Simulation summary

1. Ga₃Hf₅ (No. 193), (0001) plane strained biaxially by +1.6%: WC electronic density of states near the Fermi level (within about 0.4 eV) 0.819 states/eV per atom
2. Co₃IrNi (No. 44), +2% equibiaxial strain in (010), other strain components zero: rVV10 net magnetic moment μ 0.0 μB/atom
3. Heusler Cu₂MnSn, two-up, two-down spin sequence: DFT (PBEsol) (remark: doubtful) E − E(FM start) 73.48 meV per Mn atom
4. Ca₄ClSbSe₂ (No. 139), lattice fixed to that of Ca₄AsSe₂Cl: MACE-MPA-0 (machine-learned potential) arithmetic mean of the Voigt and Reuss shear moduli 31.06 GPa, aggregate Young's modulus Y (VRH) 77.72 GPa, single-crystal elastic constant C11 136.0 GPa, single-crystal elastic constant C12 21.58 GPa, single-crystal elastic constant C13 19.05 GPa, single-crystal elastic constant C33 87.47 GPa
5. AuGa₆La (No. 123), (001) plane strained biaxially by -3%: r2SCAN meta-GGA electronic density of states near the Fermi level (within about 0.2 eV) 0.248 states/eV per atom, strain energy 13.95 meV atom⁻¹, direction-averaged in-plane stress σip (positive for tension) -3.451 GPa
6. CoFe₃Nb₂ (No. 194), at 4 GPa: DFT (PBEsol) cell volume per atom 12 Å3/atom
7. NaBiS2 (R-3m), on the lattice of AgBiS2: DFT (PBEsol) average distance from each atom to its closest neighbor 2.766 Å, average of the 6 shortest interatomic distances from the Na site 2.761 Å
8. hcp Cu, (0001) plane strained biaxially by +3%: DFT (PBEsol) (remark: without LO-TO splitting) top zone-centre optical mode 262 cm-1
9. As₂Bi₄Se₃ (No. 164): MACE-MPA-0+D3(BJ) (machine-learned potential) formation energy from the elements -0.2 eV per atom
10. ordered In₀.₇₅Al₀.₂₅As₀.₅Sb₀.₅ (No. 115), lattice fixed to that of In₃AlP₂Sb₂: r2SCAN meta-GGA theoretical Eg 0.6 eV
11. Ca₂EuSn₄ (No. 71): r2SCAN meta-GGA theoretical Eg 0.0 eV
12. CdClSbTe₂ (No. 12): HSE06 hybrid DFT ρ_calc 5.392 g/cm3, average distance from each atom to its closest neighbor 2.808 Å, unit-cell parameter a 14.64 Å, lattice constant b 4.193 Å, unit-cell edge length c 10.56 Å, angle β between the conventional lattice vectors a and c 94.65 deg
13. CuNi4In (P-6m2): SevenNet-l3i5 (machine-learned potential) cell volume per atom 12 Å3/atom
14. Ga₅Mn₂Ti (No. 139): r2SCAN meta-GGA formation energy from the elements -0.3 eV per atom
15. Nb3P4 (Immm): vdW-DF cell volume per atom 17 Å3/atom
16. Al₂C₂Ta (No. 71), at 4.5 GPa: r2SCAN+SOC electronic density of states near the Fermi level (within about 0.2 eV) 0.335 states/eV per atom
17. Pb7Se3Te4 (R-3m), +1.6% uniaxial strain along [0001]: GFN1-xTB (tight binding) cell volume per atom 28 Å3/atom
18. AuBSe₂ (No. 122): DFT (PBEsol) (remark: without LO-TO splitting) top zone-centre optical mode 559 cm-1
19. AgOScSe (No. 129): GW (G₀W₀@r2SCAN) theoretical Eg 2.1 eV
20. Hg3Zn2Se5 (Cm): HSE06 hybrid DFT theoretical lowest direct bandgap 0.646 eV
21. CdHg₂S₅Sn₂ (No. 160): DFT (PBEsol) theoretical Eg 0.0 eV
22. SSe₃SnTi (No. 6): BEEF-vdW cell volume per atom 27 Å3/atom
23. CsF₂I (No. 166): PET-MAD-S 1.6 (machine-learned potential) cell volume per atom 33 Å3/atom
24. Al₃O₇V (No. 160): RPA@r2SCAN formation energy from the elements -3.0 eV per atom
25. cubic SrSnO3 (Pm-3m), +3% biaxial strain in the (111) plane: LDA (VWN) orientationally averaged effective hole mass (harmonic average) 1.089 m₀
26. PSbSiZn (No. 24), lattice fixed to that of ZnSiSbAs: HSE06 hybrid DFT theoretical lowest direct bandgap 1.079 eV
27. CuAu-type IrNb: PET-OMat-S (machine-learned potential) cell volume per atom 16 Å3/atom; vs observed: volume 15.68 Å³/atom (diffraction)
28. FGaSe (No. 186): DFT (PBEsol) theoretical Eg 0.3 eV
29. EuCu2Ga2 (P4/nmm): HSE12 net magnetic moment μ 1.4 μB/atom
30. Ag₅AuSn₆ (No. 164), lattice fixed to that of AuCu₅Sn₆: TPSS electronic density of states near the Fermi level (within about 0.4 eV) 0.301 states/eV per atom
31. La4Sn2O (I4/mmm): r2SCAN meta-GGA formation energy from the elements -1.5 eV per atom
32. C₄H₇BrClNS₂ (No. 9), at 0.5 GPa: rVV10 cell volume per atom 12 Å3/atom